DFT results

rutile GeO2 (P42/mnm), Al substituting for Ge, 1 in 8
functional: LDA
calculated widest gap near the Fermi level: 1.963 eV
calculated gap between filled and empty levels: 0.000 eV
experimental value: undoped GeO2 (rutile, P42/mnm): band gap = 4.6 eV (single crystal, spectroscopic ellipsometry)

Ga9InZn11Cu3La6 (P2, no. 3)
functional: r²SCAN
lattice constant a: 6.092 Å
lattice constant b: 10.54 Å
lattice constant c: 9.595 Å